How well do first-principles methods describe YPd5Al2 (I4/mmm)?

Lattice constant a
- calculated, r²SCAN: 4.113 Å
- calculated, GGA-PBEsol: 4.085 Å
- experiment: 4.121 Å (tetragonal ZrNi2Al5-type, powder, X-ray diffraction)

Lattice constant c
- calculated, r²SCAN: 14.88 Å
- calculated, GGA-PBEsol: 14.77 Å
- experiment: 14.822 Å (tetragonal ZrNi2Al5-type, powder, X-ray diffraction)